Calculated properties

[r2SCAN+rVV10] lead manganese oxide Pb2MnO4 (#114) (remark: in its own antiferromagnetic order): magnetic moment per atom = 0.0 Bohr magnetons per atom
[vdW-DF2] Cu12Sb4S13 (#217): magnetic moment per atom = 0.1 Bohr magnetons per atom
[LAK] C15 Zn2Hf (#227): magnetic moment per atom = 0.4 Bohr magnetons per atom
[r2SCANh] GdPt (Pnma): magnetic moment per atom = 3.6 Bohr magnetons per atom; vs experimental value: saturation moment per atom 3.35 μB (polycrystal, 4.2 K, spontaneous magnetization)
[RPBE] marcasite FeTe2 (Pnnm): magnetic moment per atom = 0.0 Bohr magnetons per atom
[revPBE+D3] GdFeO3-type TiYO3: magnetic moment per atom = 0.2 Bohr magnetons per atom; vs experimental value: saturation moment per atom 0.168 μB (orthorhombic GdFeO3-type perovskite, single crystal, 5 K, SQUID magnetometry)
[PBE+U] FeI2 (P-3m1) (remark: in its own antiferromagnetic order): magnetic moment per atom = 0.0 Bohr magnetons per atom
[r2SCAN-L] C16 NiZr2: magnetic moment per atom = 0.0 Bohr magnetons per atom
[revPBE+D3] manganese phosphorus triselenide (#148) (remark: D3 may have made this false; in its own antiferromagnetic order): magnetic moment per atom = 0.0 Bohr magnetons per atom
[MS2] Co2SiO4 (Pnma): magnetic moment per atom = 0.0 Bohr magnetons per atom
[HSE06] ruthenium manganese germanide Ru2MnGe (#225) (remark: in its own antiferromagnetic order): magnetic moment per atom = 0.0 Bohr magnetons per atom
[r2SCAN+D4] rocksalt europium(II) telluride (#225): magnetic moment per atom = 3.5 Bohr magnetons per atom
[BLYP] A15 SnV3: magnetic moment per atom = 0.0 Bohr magnetons per atom
[BLYP] orthorhombic Fe2CuS3 (remark: in its own antiferromagnetic order): magnetic moment per atom = 0.0 Bohr magnetons per atom
[r²SCAN] TiCoSn (F-43m) (remark: in its own antiferromagnetic order): magnetic moment per atom = 0.0 Bohr magnetons per atom; vs experimental value: saturation moment per atom 0.119 μB (C1_b half-Heusler)
[r2SCAN+D3] Ga3Ce3Ge2O10S3 (#190): magnetic moment per atom = 0.1 Bohr magnetons per atom
[BLYP] distorted inverse spinel lithium copper vanadate (remark: it relaxed far from the starting structure; in its own antiferromagnetic order): magnetic moment per atom = 0.0 Bohr magnetons per atom; vs experimental value: saturation moment per atom 0.1643 μB (single crystal, in a saturating field, along c, 1.3 K, pulsed-field magnetisation)
[BLYP] tungsten tetrachloride (#12): magnetic moment per atom = 0.0 Bohr magnetons per atom
[r²SCAN] manganese zinc arsenide Mn2ZnAs2 (#164): magnetic moment per atom = 1.7 Bohr magnetons per atom
[HSEsol] HgCr2Se4 (Fd-3m): magnetic moment per atom = 0.9 Bohr magnetons per atom; vs experimental value: saturation moment per atom 0.806 μB (spinel)
[PBEsol] palladosilicide (palladium silicide): magnetic moment per atom = 0.0 Bohr magnetons per atom
[HSEsol] Y-Ga compound YGa (#63): magnetic moment per atom = 0.1 Bohr magnetons per atom
[r2SCAN+D3] europium cadmium phosphide EuCd2P2 (#164): magnetic moment per atom = 1.4 Bohr magnetons per atom; vs experimental value: saturation moment per atom 1.38 μB (trigonal CaAl2Si2-type, 1.8 K, magnetometry)
[revPBE+D3] C15 Fe2Gd: magnetic moment per atom = 1.3 Bohr magnetons per atom; vs experimental value: saturation moment per atom 1.12 μB (C15)
[r2SCAN+rVV10] hexagonal Pd2Ge: magnetic moment per atom = 0.0 Bohr magnetons per atom
[rVV10] barium gadolinium indium telluride Ba2GdInTe5 (#36) (remark: in its own antiferromagnetic order): magnetic moment per atom = 0.0 Bohr magnetons per atom
[PBE] CuSr2O2Br2 (#139): magnetic moment per atom = 0.0 Bohr magnetons per atom
[rev-vdW-DF2] C14 Laves phase Fe2Ta: magnetic moment per atom = 0.1 Bohr magnetons per atom
[vdW-DF-cx] siderite (ferrous carbonate) (remark: in its own antiferromagnetic order): magnetic moment per atom = 0.0 Bohr magnetons per atom
[r2SCANh] jamesonite (FePb4Sb6S14) (remark: in its own antiferromagnetic order): magnetic moment per atom = 0.0 Bohr magnetons per atom
[vdW-DF-cx] Heusler GaMnRu2 (remark: in its own antiferromagnetic order): magnetic moment per atom = 0.0 Bohr magnetons per atom
[PBE] chromium germanide Cr5Ge3 (#140) (remark: in its own antiferromagnetic order): magnetic moment per atom = 0.0 Bohr magnetons per atom